Task: estimate the SCAN result for In₂PAs (Cm, monoclinic) (remark: doubtful: it includes the strain energy of another functional's geometry).
Answer: E_form -0.34 eV/atom

Q: What does SevenNet-l3i5 (machine-learned potential) give for monoclinic YNbO₄?
A: The E_form is -3.09 eV/atom.

Task: estimate the PBE+D3(BJ) result for a freestanding sheet of Zn₂PI (R3m, rhombohedral) (thickness 1 layer).
Answer: E_form -0.28 eV/atom

Q: What does r2SCAN+rVV10 give for Zr₄Nb₂C₃N₃ (Pm, monoclinic) (remark: doubtful: it includes the strain energy of another functional's geometry)?
A: The E_form is -1.43 eV/atom.

Q: What does PET-OMat-S (machine-learned potential) give for Zr₂AlN₃ (I4/mmm, tetragonal)?
A: The E_form is -1.47 eV/atom.

Task: estimate the PBE+D3(BJ) result for Mo₂Se₃Te (Cm, monoclinic).
Answer: E_form -0.57 eV/atom

Task: estimate the PBEsol result for orthorhombic PdGe.
Answer: E_form -0.51 eV/atom

Task: estimate the PET-OMat-S (machine-learned potential) result for W₂MoSi₆ (Fmmm, orthorhombic).
Answer: E_form -0.38 eV/atom

Q: What does PBE give for TiPtSi₂ (Pmn2₁, orthorhombic) (remark: doubtful: it includes the strain energy of another functional's geometry)?
A: The E_form is -0.56 eV/atom.

Q: What does SevenNet-l3i5 (machine-learned potential) give for Hf₃TiO₈ (Immm, orthorhombic)?
A: The E_form is -3.39 eV/atom.

Q: What does PBEsol give for Na₂LiGa₃S₃Se₃ (P31m, trigonal) (remark: doubtful: it includes the strain energy of another functional's geometry)?
A: The E_form is -0.79 eV/atom.

Experiment gives CdSnP2 (I-42d) a formation enthalpy of -89.8 kJ/mol.
Task: estimate the PBE result for CdSnP₂ chalcopyrite.
Answer: E_form -0.13 eV/atom

Q: What does r2SCAN give for Ca2CrMoO8 (I-4m2) (remark: doubtful)?
A: The E_form is -2.61 eV/atom.

Q: What does PBE+D3(BJ) give for Sn₄Se₃S₅ (Cm, monoclinic)?
A: The E_form is -0.48 eV/atom.

Task: estimate the optB86b-vdW result for a freestanding sheet of B₂CTe (R3m, rhombohedral) (thickness 1 layer) (remark: doubtful: it includes the strain energy of another functional's geometry).
Answer: E_form 0.82 eV/atom

In experiments on CuSe2 (Pnnm), the formation enthalpy is -43.1 kJ/mol (at 298 K, by calorimetry).
Task: estimate the PBE result for marcasite-type CuSe₂.
Answer: E_form -0.09 eV/atom